DFT results

[DFT-r2SCAN] ScBi₂SbS₆ [P1]: lattice constant a = 8.097 Å, lattice constant b = 8.125 Å, lattice constant c = 8.153 Å, density = 4.874 g/cm³, mean distance to the nearest neighbour = 2.552 Å, shortest distance from S to its first shell of neighbours = 2.455 Å
[DFT-PBEsol] HfTiNS [P6₃mc]: density of states within about 0.2 eV of the Fermi level = 0.426 states/eV per atom, shear modulus (Hill average) = 120.9 GPa, Young's modulus (Hill average) = 300.2 GPa, elastic constant C11 = 322.1 GPa, elastic constant C12 = 103.9 GPa, elastic constant C13 = 137.1 GPa
[HISS] Na₂CsNbO₄ [I4̄2m], -2% biaxial strain in the (001) plane (remark: without LO-TO splitting): top optical phonon = 861 cm-1
[DFT-r2SCAN] YAu2Si2 [I4/mmm]: density of states within about 0.2 eV of the Fermi level = 0.229 states/eV per atom
[HSE06@PBE] ZnGeO₃ [R3̄c]: computed band gap = 3.42 eV
[rVV10+SOC] VHfS3Se [P3m1]: net moment = 0.17 μB/atom
[PET-OMAD-S (machine-learned potential)] Ge₃Sn₂Se₄Te [R3m]: lowest optical phonon at the zone centre (negative if imaginary) = 32.49 cm⁻¹
[DFT-HSE06] TiV₂Ru [F4̄3m]: energy of formation = -0.34 eV/atom
[DFT-PBEsol] CoSbTe [P2₁3]: shear modulus (Hill average) = 78.35 GPa, Young's modulus (Hill average) = 190.7 GPa, elastic constant C11 = 248.6 GPa, elastic constant C12 = 44.12 GPa, elastic constant C44 = 65.50 GPa, highest zone-centre vibration of the computed cell = 247.1 cm⁻¹
[rev-vdW-DF2] TiNiGe [Pnma], +0.75% biaxial strain in the (001) plane: volume = 14.1 Å³/atom
[DD-RSH-CAM] AlBN₂ [P4̄m2], at 2.5 GPa: computed smallest direct gap = 5.253 eV
[PET-OMat-S (machine-learned potential)] PtNiCu₂ [P4/mmm] (remark: without LO-TO splitting): top optical phonon = 237 cm-1
[DFT-PBEsol] KLiCdTe₂ [I4̄m2]: mean electron mass = 0.15 m_e
[OFR2] RuAgZnSn [F4̄3m]: volume = 16.0 Å³/atom
[DFT-HSE06] CrSb₂ [I4/mcm]: computed band gap = 0.00 eV; vs observed: CrSb2 (orthorhombic marcasite, Pnnm): band gap = 0.14 eV (electrical resistivity)
[DFT-PBEsol] HfNb₅ [C2/m], on the lattice of TiNb5: density of states within about 0.2 eV of the Fermi level = 1.409 states/eV per atom
[DFT-PBEsol] LiS₈ [C2]: volume = 20.5 Å³/atom
[DFT (LDA)] YScGe₂O₇ [C2] (remark: doubtful): hole mass (harmonic mean over directions) = 2.037 m_e
[DFT-HSE06] NiSn₂ [Fm3̄m]: lowest optical phonon at the zone centre (negative if imaginary) = 146.3 cm⁻¹
[PET-OMat-S (machine-learned potential)] CoAg₅ [Cmmm] (remark: not the ground state): shear modulus (Hill average) = 24.82 GPa, Young's modulus (Hill average) = 68.69 GPa, Poisson's ratio (Hill average) = 0.384, longitudinal speed of sound in a polycrystal = 3.659 km/s, transverse speed of sound in a polycrystal = 1.588 km/s, elastic Debye temperature = 208.4 K
[LAK] Cd₄S₂TeSe [I4̄m2] (remark: doubtful: the cell and its end members may not have kept one structure): energy of mixing from Cd2SSe and Cd2STe in the I41/amd structure = 15.97 meV/atom
[DFT-HSE06] KI₂ [C2/m]: computed band gap = 2.75 eV
[DFT-r2SCAN] Ni₂B [I4/mcm], +1.2% uniaxial strain along [001]: volume = 8.6 Å³/atom; vs observed: unstrained Ni2B (I4/mcm): volume = 8.82 Å³/atom (diffraction)
[HSEsol] W₂TaMo₃ [P4mm]: computed band gap = 0.00 eV